{"compound": "ordered Hf0.25Zr0.75S2", "space_group": "C2/m, #12", "method": "r2SCAN+D3(BJ)", "lattice constant a [Å]": 24.22, "lattice constant b [Å]": 3.658, "lattice constant c [Å]": 6.333, "density [g/cm³]": 4.345, "mean distance to the nearest neighbour [Å]": 2.551, "β of the conventional cell [°]": 105.2}
{"compound": "Li2ZnGeS4", "space_group": "I-42m, #121", "method": "HSE06", "remark": "doubtful", "mean electron mass [m_e]": 0.29}
{"compound": "CaFe5", "space_group": "P6/mmm, #191", "method": "PET-OMat-S (machine-learned potential)", "elastic constant C44 [GPa]": 58.77, "Poisson's ratio (Hill average)": 0.235, "longitudinal speed of sound in a polycrystal [km/s]": 5.067, "transverse speed of sound in a polycrystal [km/s]": 2.981, "elastic Debye temperature [K]": 402.1}
{"compound": "CoRuNi2", "space_group": "Pmm2, #25", "system": "chemically ordered, Pmm2", "method": "PET-OMat-S (machine-learned potential)", "energy of formation [eV/atom]": 0.1}
{"compound": "ordered In0.2Ga0.8P0.4As0.6", "space_group": "Imm2, #44", "method": "LDA", "remark": "doubtful: it includes the strain energy of another functional's geometry", "energy of formation [eV/atom]": -0.3}
{"compound": "Rb2LaReN4", "space_group": "I-4", "system": "at 0.5 GPa", "method": "HSE12s", "computed smallest direct gap [eV]": 2.935}
{"compound": "rock-salt cadmium selenide", "system": "+0.75% [001] uniaxial strain", "method": "MACE-MPA-0 (machine-learned potential)", "energy relative to the unstrained cell [meV/atom]": 0.297, "uniaxial stress, positive in tension [GPa]": 0.527}
{"compound": "PtPd2Al", "space_group": "Fmmm, #69", "method": "PBEsol", "volume [Å³/atom]": 14}
{"compound": "Mo3IrN", "space_group": "Pm-3m, #221", "method": "r2SCAN", "bulk modulus [GPa]": 317}
{"compound": "IrNi5", "space_group": "C2/m", "method": "r2SCAN", "density of states within about 0.2 eV of the Fermi level [states/eV per atom]": 1.139, "spin polarisation near the Fermi level [%]": -68.38, "largest spin moment on one atom [μB]": 0.880}
{"compound": "SrRhCuGe2", "space_group": "I-4m2, #119", "method": "MACE-MPA-0 (machine-learned potential)", "volume [Å³/atom]": 19}
{"compound": "Cu2AlBS4", "space_group": "Fmm2", "method": "r2SCAN", "onset of strong absorption (10 per μm) [eV]": 3.298, "reflectance at 589 nm [%]": 23.36, "refractive index at 589 nm": 2.870, "extinction coefficient at 589 nm": 0.043, "refractive index at 193 nm": 2.726, "extinction coefficient at 193 nm": 1.662}
{"compound": "21R-silicon carbide", "system": "-3% [1-100] uniaxial strain", "method": "PET-MAD-S 1.6 (machine-learned potential)", "volume [Å³/atom]": 10, "experiment": "unstrained SiC (P3m1): volume = 10.35 Å³/atom (diffraction)"}
{"compound": "SnWS4", "space_group": "P-4m2, #115", "method": "HSE06", "computed band gap [eV]": 0.0}
{"compound": "TaW3S7Se", "space_group": "P3m1, #156", "method": "r2SCAN+D3(BJ)", "energy of formation [eV/atom]": -1.0}
{"compound": "silver arsenate (Ag3AsO4)", "space_group": "P-43n, #218", "system": "under 6 GPa", "method": "r2SCAN", "lattice constant a [Å]": 6.026, "density [g/cm³]": 7.021, "mean distance to the nearest neighbour [Å]": 1.932, "shortest distance from O to its first shell of neighbours [Å]": 1.702, "longest distance from O to its first shell of neighbours [Å]": 1.702, "change in volume [%]": -5.691, "experiment": "Ag3AsO4 (P-43n) at ambient pressure: density = 6.657 g/cm³; Ag3AsO4 (cubic (H2_1), P-43n) at ambient pressure: a = 6.12 Å"}
{"compound": "CoAl5", "space_group": "P4/mmm, #123", "method": "EAM (force field)", "shear modulus (Hill average) [GPa]": 33.73, "Young's modulus (Hill average) [GPa]": 88.98, "elastic constant C11 [GPa]": 142.5, "elastic constant C12 [GPa]": 55.46, "elastic constant C13 [GPa]": 64.97, "elastic constant C33 [GPa]": 94.04}
{"compound": "YSeCl", "space_group": "Pmmn, #59", "method": "MACE-MPA-0+D3(BJ) (machine-learned potential)", "energy of formation [eV/atom]": -2.2}
{"compound": "NbVO5", "space_group": "P4/nmm", "method": "PBEsol", "computed smallest direct gap [eV]": 1.657}
{"compound": "TaIr3", "space_group": "I4/mmm, #139", "method": "HSE06", "density of states within about 0.2 eV of the Fermi level [states/eV per atom]": 0.410, "energy relative to the Pm-3m structure [meV/atom]": 99.41}
{"compound": "Al5N3PAs", "space_group": "R3m", "method": "r2SCAN", "volume [Å³/atom]": 14}
{"compound": "ordered Ga0.5Al0.5P0.625As0.375", "space_group": "Pmm2, #25", "method": "WC", "computed band gap [eV]": 1.3}
{"compound": "NaLi2Rh3Se6", "space_group": "R-3", "system": "on the lattice of NaLi2Rh3S6", "method": "TPSS", "hole mass (harmonic mean over directions) [m_e]": 1.515}
{"compound": "V2MoAl", "space_group": "P4_2/mmc, #131", "system": "-1.5% [110] uniaxial strain", "method": "MACE-MPA-0 (machine-learned potential)", "volume [Å³/atom]": 14}